Simulation summary

HSE06 run on orthorhombic Y3AsSb2 (Fmmm) finished: calculated band gap = 0.00 eV
HSE06 run on tetragonal Cu2MgSiS4 (1 0 0) surface (I-42m), 13.4 Å thick finished: calculated band gap = 2.28 eV; vs measured: bulk Cu2MgSiS4 (Pmn21): band gap 3.2 eV (powder, UV/Vis/NIR diffuse reflectance)